Calculated properties

HSE gives cubic ordered Hf₀.₅Zr₀.₅Mn₂ in #216 (up-up-down-down antiferromagnetic order) a net magnetic moment μ of 0.0 μ_B/atom.
PET-OMat-S (machine-learned potential) gives tetragonal Sr₂AuPd₃Ga₄ in #115 a volume per atom of 21 Å^3/atom.
PET-OMat-S (machine-learned potential) gives trigonal HfMoSiC₃ in #156 a shear modulus (VRH average) of 55.14 GPa, a polycrystalline Young's modulus (Hill) of 149.9 GPa, a C11 of 276.5 GPa, a C12 of 164.9 GPa, a C13 of 126.1 GPa and a C33 of 233.7 GPa.
r²SCAN gives tetragonal TaMoN in #129 (at a pressure of 1.5 GPa) a volume per atom of 12 Å^3/atom. In the lab, TaMoN (P4/nmm) at ambient pressure shows a volume of 12.34 Å³/atom (diffraction).
r²SCAN gives cubic Ca₂Ge in #225 a volume per atom of 31 Å^3/atom. In the lab, Ca2Ge (P63mc) shows a volume of 31.39 Å³/atom (diffraction).
GGA-PBEsol predicts that tetragonal EuCo₄P₃ in #123 has a volume per atom of 13 Å^3/atom.
HSE predicts that anhydrous phase B (Mg₁₄Si₅O₂₄) (+1% (001) biaxial strain) has a longest Mg–neighbour distance in the first coordination sphere of 2.261 Å and an εzz (z normal to the (001) plane) of -0.534 %.
GGA-PBEsol gives ThSnS3 in P21/m a reciprocal of the direction-averaged inverse hole effective mass of 0.951 mₑ, a shear modulus (VRH average) of 31.14 GPa, a polycrystalline Young's modulus (Hill) of 78.74 GPa, a Poisson's ratio (Hill) of 0.264 and a vL (polycrystal) of 3.969 km s⁻¹.
HSE gives LiPtPd2 in P4/mmm a lowest zone-center optical phonon frequency (negative if imaginary) of 124.5 cm⁻¹.
MACE-MPA-0 (machine-learned potential) gives monoclinic CuAgAl₂S₂Te₂ in #5 (P1-ordered, unlike-pair fraction 50%) a bulk elastic modulus of 49 GPa.
RS-DDH predicts that monoclinic ScBr₂I in #12 (+1.2% (001) biaxial strain) has a calculated minimum direct energy gap of 4.567 eV.
GGA-PBEsol predicts that rhombohedral NiCr₂SnO₆ in #146 (-0.75% (11-20) biaxial strain) has a volume per atom of 10 Å^3/atom.
r²SCAN predicts that Ca2LaScCu2Se6 in Pm has a calculated band-gap energy of 0.7 eV.
rigid-ion Morse (force field) gives trigonal MgZn₂O₃ in #164 a volume per atom of 9 Å^3/atom.
GGA-PBEsol gives Co2SbO6 in P-31m a calculated band-gap energy of 0.0 eV.
r²SCAN gives trigonal In₅AlP₅Bi in #156 a volume per atom of 27 Å^3/atom.
r²SCAN+rVV10 gives hexagonal WSe₂ in #187 (at a pressure of 1 GPa) a unit cell dimension a of 3.293 Å, a cell length c of 20.01 Å, a mass per unit volume of 9.060 g/cc, a mean NN distance of 2.530 Å, a distance from tungsten to the closest atom in its first coordination shell of 2.530 Å and a longest W–neighbour distance in the first coordination sphere of 2.531 Å. In the lab, WSe2 (P63/mmc) at ambient pressure shows a density of 9.32 g/cm³.
WC gives Hf3NbC2Si2 in P3m1 a DOS within ~0.4 eV of EF of 0.406 states/eV per atom.
GGA-PBEsol gives trigonal CdZn₂S₃ in #156 a volume per atom of 21 Å^3/atom.
r²SCAN gives Mn2AlB2 MAB phase in Cmmm (-2% uniaxial strain along [001]) a volume per atom of 9 Å^3/atom. As measured, unstrained Mn2AlB2 (Cmmm) has a volume of 9.35 Å³/atom (diffraction).
optB88-vdW predicts that rhombohedral Pb₂ScBiO₆ in #148 (uniaxial strain ∥ [0001]: +1.5%) has a calculated minimum direct energy gap of 1.577 eV.
GFN1-xTB (tight binding) gives monoclinic ordered WS₀.₅Se₁.₅ in #12 a volume per atom of 18 Å^3/atom.
r²SCAN+SOC predicts that tetragonal Ir₃CuAl₄ in #139 (I4/mmm-ordered, unlike-pair fraction 42%) has a calculated band-gap energy of 0.0 eV.
r²SCAN predicts that tetragonal Cs₂SnH₅F in #107 has a strong-absorption edge at α = 10 × 10⁴ cm⁻¹ of 4.876 eV, a reflectance R at λ = 589 nm of 7.748 %, a n at 589 nm of 1.771, an imaginary refractive index (589 nm) of 0.000, a n at 193 nm of 2.215 and an imaginary refractive index (193 nm) of 0.927.
r²SCAN+D3(BJ) gives Ga2TeSe in P63mc a lowest zone-center optical phonon frequency (negative if imaginary) of 30.69 cm⁻¹.
PBEsol+D3(BJ) gives tetragonal Cu₂HgSnS₄ in #121 (uniaxial strain ∥ [100]: -1.5%) a calculated band-gap energy of 0.0 eV. In experiments on unstrained Cu2HgSnS4 (I-42m), the band gap is 0.9 eV (powder, diffuse reflectance).
GGA-PBEsol predicts that cubic CaGeBr₆ in #225 has a lowest zone-center optical phonon frequency (negative if imaginary) of -46.64 cm⁻¹.
GGA-PBEsol predicts that orthorhombic Zr₃Ti₃C₂N₄ in #25 (uniaxial strain ∥ [010]: +1.2%) has a volume per atom of 11 Å^3/atom.
r²SCAN+rVV10 predicts that KHCl2 in P21/m (remark: without LO-TO splitting) has an ω_max(Γ) of 2250 cm⁻¹.
r²SCAN predicts that orthorhombic Cd₂Zn₂SeTe₃ in #25 has a reciprocal of the direction-averaged inverse hole effective mass of 0.223 mₑ and an energy relative to the ordered Fmm2 structure of 2.716 meV/atom.
PET-MAD-S 1.6 (machine-learned potential) predicts that SrTaBr7 in P21/m has a lowest zone-center optical phonon frequency (negative if imaginary) of 23.38 cm⁻¹.
PBEsol+U predicts that rhombohedral GdPtAl₄Ge₂ in #166 has a DOS within ~0.2 eV of EF of 0.223 states/eV per atom, a spin polarization near the Fermi level of 5.99 % and a largest local spin magnetic moment μ_spin of 6.915 Bohr magnetons.